DFT results

compound  symmetry  theory  cell volume per atom [Å^3/atom]  lab value
CsLuO2  R-3m  r2SCANh  17.6  -
F2Hg7O6  P-1, no. 2  r2SCAN+D4  17.0  -
Fe4OsRh3  Im-3m, no. 229  r²SCAN  13.4  -
HfSiTe  P4/nmm, no. 129  rev-vdW-DF2  21.9  volume 21.84 Å³/atom (diffraction)
anti-ThCr2Si2-type BiLa2O2  -  r²SCAN  23.7  -
Cs2Pb2S3  C2  r²SCAN  40.8  -
KO6W2  P4/mmm, no. 123  r²SCAN  12.8  -
FeNaNdO6W  P2_1, no. 4  r2SCAN+U  12.1  -
OsS2  Pnnm, no. 58  PBE  15.8  OsS2 (Pa-3): volume 14.79 Å³/atom (diffraction)
VMnB4  P6mm  r²SCAN  7.8  -
Ba2CsGaTe4  I-42m, no. 121  r²SCAN  39.5  -
CaZr2Zn6  P6/mmm  PBE  18.9  -